Calculated properties

## Sn2PbP2 (space group P-4m2)
PET-MAD-S 1.6 (machine-learned potential) results
formation energy: 0.14 eV atom⁻¹

## InGa₂N₂Sb (space group Imm2, #44), +1% biaxial strain in the (001) plane
PBEsol results
maximum first-shell bond length around gallium: 1.930 Å
out-of-plane strain ε_⊥ for the (001) orientation: -0.798 %

## Al5P2As2Sb (space group I-4m2)
LDA results
calculated VBM–CBM gap: 0.85 eV

## Mg₃SeTe₂ (space group Imm2, #44), +3% uniaxial strain along [100]
PBEsol results
total (electronic + ionic) dielectric constant: 7.9

## K₂Si₄O₉ (space group P-1, #2), -0.8% uniaxial strain along [100]
PBEsol results
cell volume per atom: 15.9 Å^3/atom
experiment: unstrained K2Si4O9 (P63/m): volume = 12.00 Å³/atom (diffraction)

## wurtzite GaAs
PET-OMat-S+D3(BJ) (machine-learned potential) results
remark: without LO-TO splitting
highest phonon wavenumber at q = 0 (without LO–TO splitting): 263 cm-1
experiment: GaAs (P63mc): highest zone-centre phonon = 267 cm⁻¹ (nanostructure, Raman scattering at room temperature)

## Ni₃Sn₂Sb₂ (space group C2/m, #12), +1% biaxial strain in the (100) plane
PBE results
DOS within ~0.2 eV of E_F: 0.429 states/eV per atom

## InGaSeTe (space group R3m, #160), +1.2% biaxial strain in the (0001) plane
HSE06@PBE results
calculated VBM–CBM gap: 0.42 eV

## CoNiBr₄, nanosheet
HSE06 results
net magnetization: 0.83 μB per atom

## Pd₂LiBi (space group Fm-3m, #225)
PBE results
lowest ω_opt(Γ) (< 0 if imaginary): 88.67 cm-1

## Ge₃Si₂C₇ (space group Cm, #8)
GFN1-xTB (tight binding) results
calculated VBM–CBM gap: 0.00 eV

## zinc-blende CdS (space group F-43m, #216), -1.5% biaxial strain in the (110) plane, other dimensions held
PBEsol results
lowest ω_opt(Γ) (< 0 if imaginary): 246.4 cm-1

## TiCo₂ (space group P6₃/mmc, #194)
WC results
DOS within ~0.4 eV of E_F: 1.383 states/eV per atom
spin polarisation near the Fermi level: -7.53 %
maximum site-projected spin moment: 0.448 μ_B

## MoTe₂, nanosheet, +6% biaxial strain in its plane
PBE results
ionisation energy: 5.03 eV

## Nb2MnCoSb2 (space group R3m)
PBE results
lowest ω_opt(Γ) (< 0 if imaginary): 129.3 cm-1

## MgSn₅O₆ (space group Pm, #6), at 2.5 GPa
PBE+D3(BJ) results
cell volume per atom: 16.8 Å^3/atom

## SnNbS₄ (space group P3m1, #156)
PBE+D3(BJ) results
formation energy: -0.78 eV atom⁻¹

## W₂SSe₃ (space group P-6m2, #187)
LDA results
remark: doubtful: it includes the strain energy of another functional's geometry
energy measured from that of the P-3m1 ordering with an unlike-pair fraction of 20%: 1.876 meV/atom

## YSc6InN8 (space group Cmmm)
PBE results
length of lattice vector a: 6.491 Å
b-axis length: 9.220 Å
c lattice constant: 6.494 Å
mass density: 5.003 g/cm³
average nearest-neighbor distance ⟨d_NN⟩: 2.263 Å
shortest Sc–neighbor distance in the first coordination shell: 2.204 Å

## Gd3CSb (space group Pm-3m)
PET-OMat-S (machine-learned potential) results
formation energy: -0.65 eV atom⁻¹

## TiO₂ (space group Fd-3m, #227)
PBEsol results
cell volume per atom: 24.3 Å^3/atom
experiment: TiO2 (P42/mnm): volume = 10.41 Å³/atom (diffraction)

## BiYO₂Te (space group I4mm, #107), +0.8% uniaxial strain along [100]
PBE+D3(BJ) results
remark: without LO-TO splitting
highest phonon wavenumber at q = 0 (without LO–TO splitting): 461 cm-1

## MgCdZn2O4 (space group Cm)
HSE06@PBE results
calculated VBM–CBM gap: 2.46 eV

## AuCdSb (space group F-43m, #216), -1.2% uniaxial strain along [001]
PBE results
mass density: 9.648 g/cm³
average nearest-neighbor distance ⟨d_NN⟩: 2.889 Å
shortest Au–neighbor distance in the first coordination shell: 2.889 Å
maximum first-shell bond length around gold: 2.889 Å
strain averaged over the two transverse directions: 0.512 %